formula; space group; functional; result; observed
trigonal MnSrSO6; P312; r²SCAN; bulk modulus 132 GPa; -
InTe; Pm-3m; HSE12s; computed band gap 0.00 eV; InTe (tetragonal TlSe-type, I4/mcm): band gap = 0.4 eV (77 K, scanning tunnelling spectroscopy)